Simulation summary

## GaAuSr₂ (space group R3m, No. 160)
DFT-PBEsol results
average volume per atom: 34.0 Å³/atom

## Zn₂Rh₄TiMg (space group P4/mmm, No. 123)
DFT-r2SCAN results
average volume per atom: 13.9 Å³/atom

## Cd₃Mg₃Se₄Te₂ (space group P3m1, No. 156)
AM05 results
formation enthalpy: -0.75 eV atom⁻¹

## GaCo₂Fe (space group P4/mmm, No. 123)
SevenNet-0 (machine-learned potential) results
average volume per atom: 11.6 Å³/atom
measured: GaCo2Fe (Fm-3m): volume 11.80 Å³/atom (diffraction)

## Pd₆Mg₂B (space group Fm-3m, No. 225), +1.5% uniaxial strain along [110]
MS-PBEl results
density of states within about 0.2 eV of the Fermi energy: 0.415 states/eV per atom
elastic strain energy: 1.519 meV per atom
uniaxial stress σ (positive in tension): 2.241 GPa

## CeNi2In (space group Fm-3m)
DFT-r2SCAN results
average volume per atom: 17.5 Å³/atom

## PbInScCl₆ (space group P312, No. 149)
DFT-r2SCAN results
electron band mass: 3.63 mₑ

## Pd7Sn3 (space group C2/m), +3% biaxial strain in the (001) plane
DFT-r2SCAN results
density of states within about 0.2 eV of the Fermi energy: 0.399 states/eV per atom
elastic strain energy: 14.01 meV per atom
average in-plane stress (tensile positive): 3.849 GPa

## ZnCdS₂ (space group P-4m2, No. 115)
PET-OMat-S (machine-learned potential) results
average volume per atom: 23.0 Å³/atom

## Fe₂CaC₂ (space group I4/mmm, No. 139), at 6 GPa
DFT-HSE06 results
density of states within about 0.2 eV of the Fermi energy: 0.254 states/eV per atom

## BaB2PbO6 (space group R-3)
DFT-HSE06 results
calculated energy gap: 3.70 eV

## TaHfTeSSe₂ (space group Pm, No. 6), +1.2% biaxial strain in the (001) plane
DFT-HSE06 results
calculated energy gap: 0.00 eV